| formula | space group | case | experiment | functional | remark | result |
|---|---|---|---|---|---|---|
| (010)-oriented LaCrOSe<sub>2</sub> surface | C2/m, monoclinic | 7.7 Å thin film | - | r2SCAN+rVV10 | - | net magnetic moment 0.70 μB/atom |
| Ca<sub>5</sub>Ir<sub>3</sub>O<sub>12</sub> | P-62m, hexagonal | Pb<sub>Ir</sub> defect, 1 of 6 replaced | - | optB88-vdW | doubtful: it includes the strain energy of another functional's geometry | substitution energy 0.23 eV |
| Ca2Ga3Al | Cm | (010) surface, 9.0 Å film | - | OFR2 | doubtful: it includes the strain energy of another functional's geometry | surface energy 0.98 J/m2 |
| WPt3CuAg | I4/mmm | - | - | DFT (r2SCAN) | - | calculated band gap 0.00 eV |
| ordered W<sub>0.25</sub>Mo<sub>0.75</sub>S<sub>2</sub> | P-6m2, hexagonal | V<sub>Mo</sub><sup>×</sup> defect (site 2 of 2), 48-atom supercell, referenced to the pure elements | - | HSE06+D3(BJ) | doubtful: it includes the strain energy of another functional's geometry | formation energy 8.10 eV |
| CuSn<sub>2</sub> | Fm-3m, cubic | Pb<sub>Sn</sub> defect, 1 of 16 replaced | - | DFT (r2SCAN) | doubtful: it includes the strain energy of another functional's geometry | substitution energy 0.12 eV |
| (11-20)-oriented NiAgAl<sub>3</sub> surface | R3m, rhombohedral | 8.5 Å thin film | - | HSE12s | - | work function 4.09 eV |
| SrScPO | Pmc2<sub>1</sub>, orthorhombic | Cl<sub>O</sub> defect, 1 of 8 replaced | - | GAM | doubtful: it includes the strain energy of another functional's geometry | substitution energy 3.59 eV |
| titanium disulfide (TiS<sub>2</sub>) | R3m, rhombohedral | 2D sheet, thickness of 3 layers | - | r2SCAN+D3(BJ) | doubtful | electron affinity 6.05 eV |
| (100)-oriented CdVO<sub>3</sub> surface | Pnma, orthorhombic | 7.1 Å thin film | - | DFT (r2SCAN) | - | net magnetic moment 0.20 μB/atom |
| (100)-oriented SrLaSi<sub>3</sub> surface | Cmcm, orthorhombic | 9.0 Å thin film | - | hybrid DFT (HSE06) | - | work function 3.53 eV |
| TiPd | P2<sub>1</sub>/m, monoclinic | - | TiPd (Pm-3m): volume = 16.08 Å³/atom (diffraction) | DFT (r2SCAN) | - | volume 15.5 Å³/atom |
| Ca8As5P | I-4 | neutral Ca vacancy (site 2 of 2), 28-atom cell, from the pure elements | - | hybrid DFT (HSE06) | doubtful: it includes the strain energy of another functional's geometry | formation energy 1.81 eV |
| (100)-oriented Pt<sub>2</sub>AgZn<sub>2</sub> surface | P4/mbm, tetragonal | 7.3 Å thin film | - | hybrid DFT (HSE06) | - | calculated band gap 0.00 eV |
| (100)-oriented YZnNiGe<sub>2</sub> surface | I-4m2, tetragonal | 4.0 Å thin film | - | DFT (r2SCAN) | doubtful | work function 4.07 eV |
| (010)-oriented MnAl<sub>2</sub> surface | Fddd, orthorhombic | 3.9 Å thin film | - | hybrid DFT (HSE06) | doubtful | work function 4.68 eV |
| AgCu<sub>2</sub>Ga<sub>2</sub> | P4/mbm, tetragonal | - | - | DFT (r2SCAN) | - | density of states within about 0.4 eV of the Fermi level 0.192 states/eV per atom |
| zirconium monosulfide (ZrS) | P4/nmm, tetragonal | Cl<sub>S</sub> defect, 1 of 16 replaced | - | hybrid DFT (HSE06) | doubtful: it includes the strain energy of another functional's geometry | substitution energy 1.61 eV |
| Ba2CdH6 | I4/mmm | Zn substituting for Cd, 1 in 5 | - | DFT (r2SCAN) | - | substitution energy -0.43 eV |
| cadmium telluride (CdTe) | Pnma, orthorhombic | (001)-oriented surface, 15.3 Å thin film | CdTe (F-43m): ionisation energy = 5.8 eV | DFT (r2SCAN) | - | ionization energy 5.51 eV |
| HgInCl | I4/mmm | Pb substituting for In, 1 in 10 | - | rVV10 | - | substitution energy 0.50 eV |
| WMoSe<sub>2</sub>Te<sub>2</sub> | Pmm2, orthorhombic | - | - | hybrid DFT (HSE06) | - | calculated widest gap near the Fermi level 1.196 eV; calculated gap between filled and empty levels 1.196 eV |
| CoPTe | P2<sub>1</sub>/c, monoclinic | - | - | PET-OMat-S (machine-learned potential) | - | shear modulus (Hill average) 79.00 GPa; Young's modulus (Hill average) 193.0 GPa; Poisson's ratio (Hill average) 0.221; longitudinal speed of sound in a polycrystal 5.622 km/s; transverse speed of sound in a polycrystal 3.363 km/s; elastic Debye temperature 428.9 K |
| Zr<sub>8</sub>N<sub>2</sub>O<sub>3</sub> | C2/m, monoclinic | Bi<sub>Zr</sub> defect (next to 1 N and 3 O), 1 of 16 replaced | - | DFT (r2SCAN) | - | lattice constant a 10.57 Å; lattice constant b 6.476 Å; lattice constant c 5.762 Å; mean distance from the doped site to its 4 nearest neighbours 2.727 Å; change in volume per atom 2.075 % |
| Sc2Ge | P4/nmm | Bi substituting for Ge, 1 in 8 | - | DFT (PBEsol) | - | density of states within about 0.4 eV of the Fermi level 0.900 states/eV per atom |
| ZrMoN | P4/nmm | - | - | PET-OMat-S (machine-learned potential) | - | volume 13.6 Å³/atom |
| L12 AuCu<sub>3</sub> | Pm-3m, cubic | Ga<sub>Au</sub> defect, 1 of 8 replaced | - | DFT (r2SCAN) | - | lattice constant a 3.727 Å; mean distance from the doped site to its 12 nearest neighbours 2.597 Å; change in volume per atom -0.761 % |
| LaPdNiGe<sub>2</sub> | P4/nmm, tetragonal | - | - | SevenNet-l3i5 (machine-learned potential) | - | bulk modulus 113 GPa |
| La<sub>2</sub>Zn<sub>5</sub>Al<sub>3</sub> | P-4m2, tetragonal | He<sub>i</sub><sup>×</sup> defect, 30-atom supercell, referenced to the pure elements | - | PET-MAD-S 1.6 (machine-learned potential) | - | formation energy 1.94 eV |
| MgNb2Rh3 | P4/mmm | (101) surface, 11.2 Å film | - | DFT (PBEsol) | - | work function 4.15 eV |
| (11-20)-oriented AgTlO<sub>2</sub> surface | R-3m, rhombohedral | 6.9 Å thin film | - | DFT (r2SCAN) | - | surface energy 0.61 J/m2 |
| Ru<sub>2</sub>CoNi | Pmmm, orthorhombic | - | - | DFT (r2SCAN) | - | net magnetic moment 0.56 μB/atom |